Simulation summary

ErMn2BSi in Cmcm by DFT (PBE) → a 3.864 Å, lattice parameter b 10.44 Å, c lattice constant 6.926 Å
Zn2HgSeTe2 in I-4m2 by DFT (PBEsol) → G_Hill 20.60 GPa, Young's modulus (Voigt–Reuss–Hill average) 54.49 GPa, elastic stiffness coefficient c11 83.95 GPa, elastic stiffness coefficient c12 27.22 GPa, elastic stiffness coefficient c13 42.65 GPa
hexagonal Cs4SnPI3 in P-6m2, uniaxially strained by +0.5% along [0001] by PBE+D3 (remark: doubtful) → E(ε) − E(0) 0.194 meV atom⁻¹
rhombohedral ordered Mg0.2Zn0.8O in R3m, +3% equibiaxial strain in (0001) by DFT (PBE) → reciprocal of the direction-averaged inverse hole effective mass 0.526 mₑ, E(ε) − E(0) 15.62 meV atom⁻¹, mean in-plane stress σ_∥ (positive = tensile) 6.735 GPa
orthorhombic MgSnO2 in Imma, uniaxially strained by +1.5% along [010] by PBE+D3(BJ) → theoretical direct band gap 1.758 eV
Sc2MnS4 in Fd-3m, -0.8% uniaxial strain along [001] by SevenNet-0 (machine-learned potential) → atomic volume 21.3 Å³ per atom; vs measured: unstrained Sc2MnS4 (Fd-3m): volume 21.30 Å³/atom (diffraction)
monoclinic InGaAlN3 in Cc by SevenNet-0+D3(BJ) (machine-learned potential) (remark: without LO-TO splitting) → highest Γ-point phonon frequency 695 cm⁻¹
tetragonal NiRu in P4/mmm by DFT (PBE) (remark: without LO-TO splitting) → highest Γ-point phonon frequency 238 cm⁻¹
trigonal GaAl2Sb3 in P3m1, uniaxially strained by -1.2% along [0001] by GW (G0W0 from PBE) → theoretical direct band gap 0.711 eV
orthorhombic ordered In0.5Ga0.5As0.5Sb0.5 in Pmm2, +1.6% equibiaxial strain in (100) by r2SCAN+rVV10 (remark: doubtful: the gap is so narrow that the bands may be crossed or inverted) → theoretical direct band gap 0.392 eV
Pb4HfZrSn2O12 in Amm2, +1% biaxial strain in the (100) plane by DFT (PBEsol) → maximum first-shell bond length around oxygen 2.247 Å, (100) out-of-plane strain -0.604 %
GaAlO3 in Cm, -1% biaxial strain in the (001) plane by DFT (PBEsol) → E(ε) − E(0) 2.289 meV atom⁻¹, mean in-plane stress σ_∥ (positive = tensile) -3.489 GPa
trigonal ZnGeN2 in P3m1, fixed ZnSiN2 cell by DFT (PBE) (remark: without LO-TO splitting) → highest Γ-point phonon frequency 837 cm⁻¹; vs measured: unstrained ZnGeN2 (Pna21): highest zone-centre phonon 785.9 cm⁻¹ (single crystal, polarized micro-Raman)
MgIr2Sn in Fm-3m by DFT (PBEsol) (remark: doubtful: it includes the strain energy of another functional's geometry) → formation energy -0.31 eV/atom
Re2SSe3, sheet, on the lattice of W2SSe3 by WC → electronic density of states near the Fermi level (within about 0.2 eV) 0.357 states/eV per atom
tetragonal ordered Al0.125In0.125Ga0.75As in I-42m, uniaxially strained by +1% along [100] by DFT-LDA → reciprocal of the direction-averaged inverse hole effective mass 0.078 mₑ, E(ε) − E(0) 0.514 meV atom⁻¹, axial stress under uniaxial loading (tensile positive) 0.767 GPa